First-principles data

Task: estimate the r2SCAN result for orthorhombic Hf₃Ge₄SbTe [Cmcm].
Answer: ΔE_f -0.57 eV per atom

Q: What does r2SCAN+rVV10 give for the (102) facet of tetragonal CuRhMg₂Sb₂ [I4̄2d]?
A: The surface energy is 1.17 J m-2.

Task: estimate the r2SCAN result for hexagonal Sc₃ON₂ [P6₃/mmc].
Answer: compression modulus 198 GPa

Task: estimate the r2SCAN result for the (120) facet of monoclinic Re₅W₃Zr₄ [Pm].
Answer: surface energy 3.06 J m-2

Q: What does r2SCANh give for monoclinic ordered Mg₀.₅Cd₀.₅SiAs₂ [Pc]?
A: The ΔE_f is -0.33 eV per atom.

Q: What does r2SCAN give for monoclinic La₄Ca₇Ge₆ [C2/m] (remark: the magnetic order is undecided)?
A: The net magnetization is 0.00 μB per atom.

Q: What does r2SCAN give for the (102) surface of V3WRe4OsAl [I4/mmm]?
A: The surface energy is 3.56 J m-2.

Task: estimate the r2SCAN result for cubic RuScLiTe [F4̄3m].
Answer: net magnetization 0.00 μB per atom

Q: What does r2SCAN give for the (011̄2) facet of trigonal Co₅Ge [P3̄m1]?
A: The surface energy is 1.89 J m-2.

Q: What does r2SCAN give for the (001) surface of NbNiSi [Pnma] (no spin)?
A: The surface energy is 2.88 J m-2.

Task: estimate the r2SCAN result for the (102) facet of monoclinic La₆GeTe₇ [P2₁] (remark: on (102), with the saddle 0.11 eV below the gas).
Answer: r2SCAN activation energy for H₂ dissociation from the gas phase 0 eV

Q: What does r2SCAN give for wurtzite-derived Zn2SbN3 [Cmc21]?
A: The calculated electronic band gap is 0.65 eV.
Measurements on Zn2SbN3 (alloy, P63mc) find a band gap of 1.55 eV (film, 4.25 K, near-band-edge photoluminescence).

Task: estimate the derived from HSE06, and from the study of doping limits (r2SCAN+rVV10, against HSE06's band edges) result for triclinic Al₇ZnMgLi₃Sb₄Te₈ [P1].
Answer: energy difference between the n-type and p-type doping limits 0.62 eV

Q: What does r2SCAN+rVV10 give for triclinic AuSr₁₆Tl₁₅Br₃₂Cl₁₆ [P1]?
A: The compression modulus is 24 GPa.

Task: estimate the HSE06 result for cubic InZn₂Cl₅ [Fd3̄m].
Answer: calculated electronic band gap 4.12 eV

Q: What does HSE06+D3 give for rhombohedral Pt₂SbP₇F₂₄ [R3m]?
A: The net magnetization is 0.00 μB per atom.

Task: estimate the HSE06 with spin-orbit coupling result for NaBiSe2 [I41/amd].
Answer: HSE06 direct–fundamental gap difference including SOC 0.00 eV and HSE06 energy gap without minus with spin-orbit interaction 0.85 eV

Q: What does r2SCAN give for orthorhombic WSi₂ [Cccm]?
A: The shear modulus μ is 190 GPa and the E-modulus is 450 GPa.
In experiments on WSi2 (I4/mmm), the shear modulus is 204 GPa. In experiments on WSi2 (tetragonal, I4/mmm), the Young's modulus is 438 GPa.

Q: What does r2SCAN+rVV10 give for orthorhombic AuBaC₈ [Pmmm]?
A: The net magnetization is 0.00 μB per atom.

Q: What does r2SCAN give for tetragonal W₃B₄ [P4̄m2]?
A: The net magnetization is 0.00 μB per atom.

Task: estimate the r2SCAN+rVV10 result for the (0001) facet of trigonal Hf₅Bi₂N₄ [P3̄m1].
Answer: workfunction 3.80 eV

Task: estimate the r2SCAN result for ZnTaSi2N4 [P-6m2].
Answer: compression modulus 119 GPa

Task: estimate the r2SCAN result for tetragonal GaFe [P4/mmm].
Answer: shear modulus μ 76 GPa and E-modulus 192 GPa

Q: What does r2SCAN give for a neutral Ta vacancy in M-type TaLuO₄ [C2/c] (tantalum chemical potential at its upper limit)?
A: The defect formation enthalpy ΔH_f is 14.42 eV.